Crystal  Symmetry  System  measured  Functional  Remark  Result
alpha-CsCl  Pm-3m  +1% biaxial strain in the (001) plane  unstrained CsCl (Pm-3m): band gap 8.4 eV (approximate, exciton absorption not clearly separated, optical absorption)  revPBE  -  calculated band gap E$_{g}$ 5.04 eV
GeBi2Te4  -  sheet  -  DFT-LDA  doubtful  CBM depth below vacuum 4.97 eV
BiSScTe$_{2}$  -  nanosheet, biaxially strained in plane by +2%  -  GGA-PBE  doubtful  CBM depth below vacuum 5.17 eV
Bi2O2Te  I4/mmm  on the lattice of Bi2O2Se  -  PBE+D3(BJ)  -  incompressibility 112 GPa
Ge$_{2}$LaNi$_{2}$  I4/mmm  -  -  GGA-PBE  -  volume 17.9 Å³ per atom
wurtzite GaN  P63mc  -  density 6.15 g/cm³ (wurtzite, 300 K), a = 3.188, c = 5.183 Å (wurtzite)  GGA-PBEsol  -  crystal density 6.107 g cm⁻³; ⟨d$_{NN}$⟩ 1.946 angstrom; lattice constant a 3.184 angstrom; lattice constant c 5.187 angstrom; mean bond length between the N site and its 4 nearest neighbours 1.948 angstrom
Cd$_{3}$S$_{5}$SeZn$_{3}$  Cm  (001) biaxial strain, ε = +1%  -  optB88-vdW  -  calculated band gap E$_{g}$ 1.43 eV
ZnGeN2  P3m1  -  ZnGeN2 (Pna21): volume 11.40 Å³/atom (diffraction)  GGA-PBE  -  volume 12.0 Å³ per atom
Ge$_{4}$SiSn  Imm2  (001) biaxial strain, ε = -2%  -  GFN1-xTB (tight binding)  -  strain energy 6.303 meV per atom; average in-plane stress (tensile positive) -2.049 GPa
rutile GeO$_{2}$  P4$_{2}$/mnm  -  shear modulus 150.8 GPa (rutile structure, 298 K, isotropic average), Young's modulus 378 GPa (tetragonal), C11 337.2 GPa (rutile structure, 298 K), C12 188.2 GPa (single crystal, ultrasonics), C13 187.4 GPa (rutile structure, 298 K)  GGA-PBEsol  -  Hill shear modulus 132.2 GPa; VRH Young's modulus 332.6 GPa; single-crystal elastic constant C11 291.0 GPa; single-crystal elastic constant C12 171.9 GPa; single-crystal elastic constant C13 167.2 GPa
rhombohedral NaNbO$_{3}$  R3c  -  volume 11.93 Å³/atom (84 K, diffraction)  WC  -  volume 12.0 Å³ per atom
2H-SiC  P63mc  -2.25% uniaxial strain along [11-20], other dimensions held  SiC (6H, P63mc): hole mass 1 m_e (p-type, Hall measurements)  GGA-PBEsol  -  directionally averaged hole effective mass (harmonic mean) 0.696 m₀; strain energy 8.620 meV per atom; applied uniaxial stress (σ > 0 for tension) -12.01 GPa
2H-GeSi  -  -  -  PET-OMAD-S (machine-learned potential)  -  minimum optical phonon frequency ω$_{min}$ at the Γ point (imaginary modes negative) 67.81 cm⁻¹
Pb3SnTe4  P4/mmm  -1.2% biaxial strain in the (001) plane  -  GGA-PBE  -  ε$_{zz}$ (z normal to the (001) plane) 0.078 %
B$_{2}$Co$_{2}$FeNi  Cm  +3.6% shear, axes [010] and [100]  -  RPBE  -  calculated band gap E$_{g}$ 0.00 eV
Fe$_{2}$GeSi  P-6m2  (0001) biaxial strain, ε = +1%  unstrained FeSi0.5Ge0.5 (alloy, P213): saturation moment per atom 0.1 μB (polycrystal, spontaneous moment)  GGA-PBEsol  -  net spin moment 0.55 μB/atom
perovskite FeO$_{3}$Ti  -  -  FeO3Ti (R-3): formation enthalpy -1246.4 kJ/mol (298 K)  GGA-PBE  doubtful: it includes the strain energy of another functional's geometry  formation energy from the elements -2.12 eV per atom
PbS$_{3}$Se$_{3}$Zn$_{5}$  Cm  lattice parameters set to PbCd$_{5}$S$_{3}$Se$_{3}$ values  -  LAK  -  calculated lowest direct bandgap 2.108 eV
Cd$_{3}$SeTe$_{2}$  P-3m1  -  -  GGA-PBEsol  -  volume 25.5 Å³ per atom
CGe$_{3}$Si$_{2}$Sn$_{2}$  Amm2  uniaxial strain ε = +1.5% along [010]  -  GFN1-xTB (tight binding)  -  strain energy 0.397 meV per atom; applied uniaxial stress (σ > 0 for tension) 0.781 GPa
SeY  Fm-3m  lattice parameters set to YTe values  -  r²SCAN  -  ⟨d$_{NN}$⟩ 3.083 angstrom; mean bond length between the Se site and its 6 nearest neighbours 3.083 angstrom
rocksalt SnTe  -  -  band gap 0.18 eV (NaCl type, at L)  rev-vdW-DF2  doubtful: the gap is so narrow that the bands may be crossed or inverted  calculated lowest direct bandgap 0.072 eV
HfNiO$_{3}$  R-3  alternating spin-up and spin-down (10-10) planes  -  GGA-PBE  -  crystal density 8.278 g cm⁻³; ⟨d$_{NN}$⟩ 2.046 angstrom
FeSi$_{2}$V  P2$_{1}$  -  -  MACE-MPA-0 (machine-learned potential)  -  incompressibility 159 GPa